Calculated properties

When orthorhombic thallium magnesium chloride (Pnma) is calculated with DD-r2SCANH with spin-orbit coupling, the calculated band gap Eg is 6.15 eV. When tetragonal Lu2NI2F (P-4m2) is calculated with HSE, the calculated band gap Eg is 3.67 eV. We ran r²SCAN on hexagonal TcMo2C3 (P-62m) and found that its calculated band gap Eg is 0.00 eV. We ran r²SCAN on cubic Li4BrCl3 (Pm-3m) and found that its calculated band gap Eg is 6.84 eV. When tetragonal ZrBaRa2O5 (P4/mmm) is calculated with r²SCAN, the calculated band gap Eg is 3.05 eV. When orthorhombic TiCrO5 (Cmc2_1) is calculated with HSE, the calculated band gap Eg is 3.07 eV. When monoclinic AlInPd2 (P2_1) is calculated with r²SCAN, the calculated band gap Eg is 0.00 eV. We ran r²SCAN on tetragonal Mg4BaSi3 (P4/mmm) and found that its calculated band gap Eg is 0.00 eV. We ran r2SCAN+rVV10 on rhombohedral Zn8Cs2O9 (R-3m) and found that its calculated band gap Eg is 1.52 eV. When orthorhombic InLuBaO4 (Pnma) is calculated with HSE, the calculated band gap Eg is 4.53 eV. We ran r²SCAN on tetragonal Ni2PrGe2 (I4/mmm) (remark: 4f levels left out) and found that its calculated band gap Eg is 0.00 eV. When tetragonal AlInZnSe4 (I-4) is calculated with HSE, the calculated band gap Eg is 2.35 eV. Experiment gives CdGa2O4 (Fd-3m) a band gap of 3.5 eV (powder, diffuse reflectance). We ran DD-r2SCANH with spin-orbit coupling on spinel cadmium gallate and found that its calculated band gap Eg is 4.42 eV. As measured, YPO4 (I41/amd) has an optical gap of 8.55 eV (powder, 7 K, exciton peak in VUV luminescence excitation spectrum). When xenotime yttrium phosphate (I4_1/amd) is calculated with DD-r2SCANH with spin-orbit coupling, the calculated band gap Eg is 9.74 eV. We ran HSE on monoclinic Hg4SiSe6 (Cc) and found that its calculated band gap Eg is 0.73 eV. We ran GW (G0W0 from r2SCAN) on tetragonal Mg5NaO5F (P4/mmm) and found that its calculated band gap Eg is 7.87 eV. When Nb2TcRhAs2 (P21/m) is calculated with r²SCAN, the calculated band gap Eg is 0.00 eV. We ran HSE on rhombohedral Cd3O5H4 (R-3m) and found that its calculated band gap Eg is 2.38 eV. When tetragonal RhPrGe (P4/nmm) is calculated with r²SCAN (remark: 4f levels left out), the calculated band gap Eg is 0.00 eV. We ran r2SCAN+rVV10 on Zr2Nb2Tl2C3 (P-3m1) and found that its calculated band gap Eg is 0.00 eV. When KI (rocksalt, Fm-3m) is measured, the band gap is 6.2 eV. We ran DD-RSH-CAM with spin-orbit coupling on hexagonal potassium iodide (P6_3/mmc) and found that its calculated band gap Eg is 6.16 eV. We ran HSE on SrCeN2 (R-3m) and found that its calculated band gap Eg is 2.05 eV. We ran r²SCAN on La2Be2SiO7 (P21) and found that its calculated band gap Eg is 5.04 eV. When monoclinic TaAlCa2O6 (P2_1/c) is calculated with DD-r2SCANH with spin-orbit coupling, the calculated band gap Eg is 6.90 eV.